First-principles data

According to r2SCAN, the (100) surface of BaIn6 [P4/nbm] has a specific surface energy of 0.52 J m⁻². In experiments on Sr3P6O6N8 (P-3), the volume is 12.08 Å³/atom (293 K, diffraction). At the r2SCAN level, Sr3P6O6N8 [P-3] shows a mean atomic volume of 12.1 A^3/atom. According to r²SCAN+U+rVV10, Sc₃VO₆ [R3̄] (remark: the magnetic order is undecided) has a maximum atomic magnetic moment μ_max of 1.54 μ_B, a Js of 0.20 T and an E(lowest non-FM order) − E(FM) of 0.0 meV per magnetic atom. At the r²SCAN+rVV10 level, selenium oxydifluoride [Pca2₁] shows a theoretical energy gap of 4.47 eV. At the r2SCAN level, Ti₂CuGa [P4/mmm] shows a formation energy per atom of -0.34 eV per atom. At the r²SCAN, quasi-harmonic to first order level, Bi₁₂TiO₂₀ [I23] shows a r²SCAN orientation-averaged coefficient of linear thermal expansion at 300 K of 17.2 10⁻⁶/K, a linear thermal expansivity α averaged from 300 K to 1000 K using the r2SCAN meta-GGA of 18.0 10⁻⁶/K, a mode-averaged Grüneisen parameter at 300 K calculated with the r²SCAN functional of 1.46 and a (∂P/∂T)_V at 300 K (r2SCAN) of 3.12 MPa/K. At the r2SCAN level, Fe₁₃Ir₃ [P4/mmm] shows a mean atomic volume of 12.5 A^3/atom. According to the RPA on formation and cohesion (on r²SCAN's orbitals), ZrNb₇ [R3̄m] (remark: from hcp Zr) has a RPA-calculated E_form of 0.04 eV per atom. At the r2SCAN level, ordered MgSe₀.₂S₀.₈ [I4/mmm] shows a formation energy per atom of -1.62 eV per atom. According to r²SCAN+rVV10, RbTe4 [Pbcm] has a formation energy per atom of -0.40 eV per atom. According to r2SCAN, LiCaSb [F-43m] has a bulk modulus B0 of 32 GPa. At the r2SCAN level, CuCdGaS₃ [Cm] shows a net spin moment of 0.00 Bohr magnetons per atom. According to r2SCAN, Cu₂Al₂Te₃S (101) [C2] has a specific surface energy of 0.42 J m⁻². According to r2SCAN, the (120) surface of Mg2SnGeN4 [Pmn21] has a specific surface energy of 1.69 J m⁻². According to r2SCAN, Mg₄Rh₇P₆ (211) [Im3̄m] has a WF of 4.22 eV. At the r2SCAN level, Hf6Fe5Cu [Immm] shows a rigidity modulus of 74 GPa and a Young's modulus of 191 GPa.